## rhombohedral AuScS<sub>2</sub> (R-3m)
DD-r2SCANH results
calculated smallest direct gap: 3.116 eV

## rhombohedral ordered Sc<sub>0.5</sub>Al<sub>0.5</sub>N (R3m)
GW (G0W0 from PBE) results
calculated smallest direct gap: 4.280 eV

## tetragonal silica (I4<sub>1</sub>/amd)
LDA results
calculated smallest direct gap: 6.976 eV
experimental value: SiO2 (P42/mnm): optical gap = 8.75 eV (single crystal, 290 K, optical absorption threshold)

## orthorhombic YHfNO<sub>2</sub> (I2<sub>1</sub>2<sub>1</sub>2<sub>1</sub>), in the ScHfNO<sub>2</sub> lattice
HSE results
calculated smallest direct gap: 4.407 eV

## tetragonal ordered Rb<sub>0.5</sub>K<sub>0.5</sub>CaP (P4mm)
rSCAN results
calculated smallest direct gap: 2.217 eV

## zinc-blende Si<sub>0.5</sub>Ge<sub>0.5</sub>
evGW0@PBEsol results
calculated smallest direct gap: 2.613 eV

## monoclinic ordered GeS<sub>0.5</sub>Te<sub>1.5</sub> (Cm), (001) biaxial strain, ε = +1.6%
HISS results
remark: doubtful: a label or description may not fit the structure that was computed
calculated smallest direct gap: 1.185 eV

## rhombohedral ordered MgSe<sub>0.5</sub>Te<sub>0.5</sub> (R3m)
PBEsol+D3(BJ) results
calculated smallest direct gap: 1.736 eV

## wurtz-kesterite copper zinc silicon sulfide, +2% axial strain in the [100] direction
LDA results
calculated smallest direct gap: 1.615 eV
experimental value: unstrained Cu2ZnSiS4 (wurtz-stannite, Pmn21): smallest direct gap = 3.32 eV (300 K)

## AgPbSeI (R3m)
GGA-PBEsol results
calculated smallest direct gap: 1.345 eV

## rhombohedral ordered Mg<sub>0.5</sub>Cd<sub>0.5</sub>Se (R3m), ε = -3.6% along [0001], all other strain components zero
HSE results
calculated smallest direct gap: 2.416 eV
energy relative to the unstrained cell: 9.591 meV/atom
uniaxial stress, positive in tension: -2.993 GPa

## trigonal ordered Mg<sub>0.25</sub>Zn<sub>0.75</sub>Te (P3m1)
LDA results
calculated smallest direct gap: 1.302 eV
experimental value: Mg0.25Zn0.75Te (alloy, F-43m): band gap = 2.4 eV (UV-vis-NIR transmittance)

## rhombohedral ordered PbS<sub>0.2</sub>Se<sub>0.6</sub>Te<sub>0.2</sub> (R3m)
GGA-PBEsol results
calculated smallest direct gap: 0.281 eV

## BaBe2As2 (I4/mmm)
r2SCANh results
calculated smallest direct gap: 0.982 eV

## hexagonal xenon (P6<sub>3</sub>/mmc), P = 4.5 GPa
HSE06+D3 results
calculated smallest direct gap: 7.728 eV
experimental value: Xe (Fm-3m) at ambient pressure: band gap = 9.3 eV (exciton series limit in absorption and reflection)

## tetragonal ordered In<sub>0.4</sub>Al<sub>0.6</sub>P (I-4m2), P = 2 GPa
WC results
calculated smallest direct gap: 1.292 eV